DFT results

half-Heusler TiNiSn (F-43m) / HSE06, corrected for spin-orbit coupling / formation enthalpy: -0.58 eV/atom
CsCl-type CoHf / r2SCAN meta-GGA / cell volume per atom: 15.8 Å3/atom [experiment: volume 15.84 Å³/atom (diffraction)]
B2 ZnCu / r2SCAN+rVV10 / cell volume per atom: 12.3 Å3/atom [experiment: volume 12.77 Å³/atom (diffraction)]
cubic perovskite thallium manganese chloride (Pm-3m) / r2SCANh / calculated E_gap: 4.76 eV
C15 Ir2Y / vdW-DF2 / cell volume per atom: 19.6 Å3/atom [experiment: volume 17.75 Å³/atom (diffraction)]
rubidium hexafluorozirconate (Rb2ZrF6) (P-3m1) / DFT (PBE) / a-axis length: 6.260 Å / unit-cell parameter c: 4.953 Å [experiment: a = 6.16, c = 4.82 Å (diffraction)]
filled skutterudite Ru4LaSb12 / B3LYP / second-order elastic constant C33: 189 GPa / second-order elastic constant C44: 40.5 GPa / second-order elastic constant C66: 40.5 GPa
yttrium tritelluride (YTe3) (Cmcm) / RPBE (remark: it relaxed far from the starting structure) / a-axis length: 4.416 Å / unit cell dimension b: 30.499 Å / unit-cell parameter c: 4.341 Å
galena (lead sulfide) (Fm-3m) / HSEsol / calculated E_gap: 0.60 eV [experiment: band gap 0.41 eV (direct)]
Ta4AlC3 (P63/mmc) / DFT-LDA / second-order elastic constant C33: 450 GPa / second-order elastic constant C44: 160 GPa / second-order elastic constant C66: 174 GPa
half-Heusler SnIrMn / rev-vdW-DF2 (remark: in its own antiferromagnetic order) / net spin moment: 0.00 Bohr magnetons per atom
CsCl-type thallium bromide (Pm-3m) / vdW-DF3-opt2 (remark: without LO-TO splitting) / highest optical phonon frequency at Γ: 44 1/cm [experiment: zone-centre TO phonon 43 cm⁻¹ (infrared reflectivity oscillator fit)]
cubic silicon hexaboride / r2SCAN meta-GGA (remark: from a calculation that gave no moduli) / second-order elastic constant C11: 417 GPa / second-order elastic constant C12: 22.8 GPa / second-order elastic constant C13: 22.8 GPa / second-order elastic constant C33: 417 GPa / second-order elastic constant C44: -13.3 GPa / second-order elastic constant C66: -13.3 GPa
Y3Fe5O12 (Ia-3d) / DFT-LDA / net spin moment: 0.25 Bohr magnetons per atom [experiment: saturation moment per atom 0.25 μB (garnet, 0 K)]
sulvanite Cu3VS4 (P-43m) / BEEF-vdW (remark: without LO-TO splitting) / highest optical phonon frequency at Γ: 428 1/cm
Cr23C6 (Fm-3m) / r2SCANh / calculated E_gap: 0.00 eV [experiment: band gap 0 eV (metallic, no gap)]
orthorhombic samarium aluminate / DFT (PBEsol) (remark: of the electrons alone, at long wavelengths) / refractive index: 2.10 / Δn: 0.0442
8H hexagonal perovskite Ta3Ba4LiO12 / DFT (PBE) / static dielectric constant: 49.2 [experiment: Ta3Ba4LiO12 (8H): static permittivity 28 (polycrystal, 298 K)]
CsB3O5 (P212121) / LAK / cell volume per atom: 13.6 Å3/atom [experiment: volume 13.49 Å³/atom (diffraction)]
orthorhombic FeLuO3 / DFT (PBE) (remark: in its own antiferromagnetic order) / net spin moment: 0.00 Bohr magnetons per atom [experiment: saturation moment per atom 0.0108 μB (orthoferrite, in a saturating field, weak ferromagnetic moment of canted antiferromagnet)]
C15 Ni2Sc / vdW-DF3-opt2 / net spin moment: 0.00 Bohr magnetons per atom
alpha-lithium zinc phosphate / r2SCAN meta-GGA / cell volume per atom: 11.9 Å3/atom [experiment: volume 11.97 Å³/atom (diffraction)]
beta-gallium(II) sulfide / vdW-DF3-opt2 / cell volume per atom: 21.8 Å3/atom [experiment: volume 21.57 Å³/atom (diffraction)]
neodymium tetraboride (NdB4) (P4/mbm) / r2SCAN meta-GGA / formation enthalpy: -0.63 eV/atom [experiment: formation enthalpy -266 kJ/mol (give or take 0.016, at 298 K)]